ScZnInO4 (space group R3m) by DFT-LDA -> hole effective mass (harmonic mean over directions) 1.841 mₑ
ordered Ga0.25Al0.75N (space group P3m1, no. 156) by SevenNet-0 (machine-learned potential) -> atomic volume 10.9 Å³/atom
ordered Cd0.5Zn0.5Te (space group P-4m2, no. 115) by revTPSS -> electron effective mass 0.09 mₑ
Hf2Si2PI (space group P4mm), +2% uniaxial strain along [001] by SevenNet-0 (machine-learned potential) (remark: doubtful: it relaxed to a cell whose proportions differ from the given one's by over 8%) -> elastic strain energy 0.529 meV/atom, uniaxial tensile stress (negative in compression) 0.383 GPa
ordered MgSn0.5Si0.5As2 (space group I-4, no. 82) by GGA-PBEsol -> electron effective mass 0.09 mₑ
sidorenkite (Na3MnCPO7), uniaxial strain ε = -1% along [001] by MACE-MPA-0 (machine-learned potential) -> elastic strain energy 0.356 meV/atom, uniaxial tensile stress (negative in compression) -0.899 GPa
zinc-blende InP (space group F-43m), +1% biaxial strain in the (001) plane by GW (G0W0@LDA) -> theoretical E_g^dir 1.158 eV; vs experiment: unstrained InP (F-43m): band gap 1.34 eV (298 K)
LiFeI4, atomically thin sheet by DFT-LDA -> highest spin magnetic moment among all atomic sites 3.046 μB
tetragonal perovskite barium metatitanate by GW (G0W0@PBE) -> theoretical E_g 3.31 eV; vs experiment: band gap 3.1 eV (bulk)
tin(IV) oxide (space group P6222, no. 180) by GGA-PBE (remark: doubtful) -> hole effective mass (harmonic mean over directions) 6.493 mₑ
Si3Ge2Sn (space group P3m1, no. 156), (10-10)-plane biaxial strain: +2.4% by SevenNet-0 (machine-learned potential) -> elastic strain energy 8.391 meV/atom, mean biaxial stress (tension positive) 2.342 GPa
Ba2ZrSnO6 (space group P4/mmm, no. 123) by SevenNet-0 (machine-learned potential) -> bulk modulus B 145 GPa
H2NiO2 (space group P3m1, no. 156) by r²SCAN+rVV10 (remark: not the ground state) -> calculated density 3.888 g/cm3, ⟨d_NN⟩ 1.165 Å, lattice constant a 3.309 Å, c-axis length 4.176 Å, shortest Ni–X distance (X any atom) 1.914 Å; vs experiment: H2NiO2 (β, P-3m1): density 3850 kg/m³
Ca3Zn6As3BiP2 (space group P31m, no. 157), uniaxial strain ε = +1.6% along [11-20] by GGA-PBE -> average transverse strain -0.361 %
Cs2AuInCl6 (space group Pmn21, no. 31) by GGA-PBE -> atomic volume 33.5 Å³/atom
MnVCrO4 (space group C2/c) by r2SCAN meta-GGA -> magnetization M 0.00 μB per atom
ordered Mg0.5Zn0.5In2O4 (space group F-43m, no. 216) by PW91 -> Poisson's ratio (Voigt–Reuss–Hill average) 0.318, longitudinal sound velocity v_l (polycrystalline) 5.926 km/s, transverse sound velocity v_t of the polycrystalline aggregate 3.064 km/s, Θ_D (elastic) 429.7 K
GaAlO3 (space group R-3, no. 148), (0001)-plane biaxial strain: +0.8% by PBEsol+D3 -> atomic volume 9.2 Å³/atom
AuAgGa2 (space group Fm-3m, no. 225) by MACE-MPA-0 (machine-learned potential) (remark: without LO-TO splitting) -> top zone-centre optical mode 113 cm⁻¹
hexagonal close-packed titanium by CHGNet 0.3.0 (machine-learned potential) -> C44 8.23 GPa, Poisson's ratio (Voigt–Reuss–Hill average) 0.446, longitudinal sound velocity v_l (polycrystalline) 4.542 km/s, transverse sound velocity v_t of the polycrystalline aggregate 1.419 km/s, Θ_D (elastic) 185.5 K; vs experiment: C44 46.7 GPa (hcp, single crystal, 298 K), Poisson's ratio 0.32 (α hcp), longitudinal speed of sound 5.99 km/s (298 K), transverse speed of sound 3125 m/s (298 K), Debye temperature 420 K (hcp, determined near 4 K)
cubic cadmium difluoride, uniaxial strain ε = -1.5% along [110] by r2SCAN meta-GGA -> electron effective mass 0.39 mₑ; vs experiment: unstrained CdF2 (Fm-3m): electron mass 0.4 m_e
Fe5B2P (space group I4/mcm, no. 140), (001)-plane biaxial strain: +4.5% by GGA-PBEsol -> magnetization M 1.06 μB per atom; vs experiment: unstrained Fe5B2P (tetragonal Cr5B3-type, I4/mcm): saturation moment per atom 1.075 μB (single crystal, magnetisation)
zinc-blende gallium(III) antimonide by GGA-PBE -> polycrystalline shear modulus in the Voigt-Reuss-Hill approximation 28.59 GPa, Young's modulus (Voigt–Reuss–Hill average) 70.70 GPa, C11 71.73 GPa, C12 31.18 GPa, C44 35.99 GPa, Poisson's ratio (Voigt–Reuss–Hill average) 0.236; vs experiment: shear modulus 34.2 GPa (isotropic average of measured elastic constants), Young's modulus 76 GPa (cubic, 298 K), C11 88.39 GPa (single crystal, 298 K), C12 40.23 GPa (single crystal, 300 K), C44 43.16 GPa (single crystal, 298 K), Poisson's ratio 0.31 (zincblende)
ordered SrZr0.5Hf0.5O3 (space group Amm2, no. 38), input geometry with Cm symmetry by GGA-PBEsol -> atomic volume 14.0 Å³/atom